Computed values

| Formula | Symmetry | Case | Method | Remark | Computed smallest direct gap [eV] | lab value |
|---|---|---|---|---|---|---|
| Ga3AlAsSb3 | R3m | +3% biaxial strain in the (0001) plane, other dimensions held | BLYP+D3 | doubtful: the gap is so narrow that the bands may be crossed or inverted | 0.037 | - |
| tetragonal LaYAl₂O₆ | I4̄2m | - | r2SCAN+rVV10 | - | 4.159 | - |
| Y4N3F3 | P2/m | - | PBE0@PBE | - | 3.052 | - |
| monoclinic YInSi₂O₇ | C2 | - | HSE06@PBE | - | 5.496 | - |
| hexagonal PbBr₂ | P6₃mc | - | GW (G₀W₀@PBE) | - | 3.548 | PbBr2 (Pnma): optical gap 3.97 eV (8 K, polarized reflectance) |
| rock-salt PbSe | Fm-3m | - | rev-vdW-DF2 | - | 0.341 | smallest direct gap 0.29 eV (rocksalt, 300 K) |
| trigonal ZrSSe | P3m1 | - | B3PW91 | - | 2.333 | - |
| monoclinic ordered Mg₀.₅Zn₀.₅O | Cm | - | r2SCAN | - | 2.371 | Mg0.5Zn0.5O (alloy, P63mc): band gap 4.5 eV (film) |
| triclinic Ca₂MgH₄Sb₂O₁₀ | P1̄ | - | HSE06@PBE | - | 4.608 | - |
| monoclinic Rb₂SrSnBr₆ | P2₁/c | - | r2SCANh | - | 2.475 | - |
| GeBiInTe₄ | - | atomically thin sheet | HSE06 | - | 1.045 | - |
| ordered SnS₀.₅Se₀.₅ | - | atomically thin sheet | WC | - | 0.956 | - |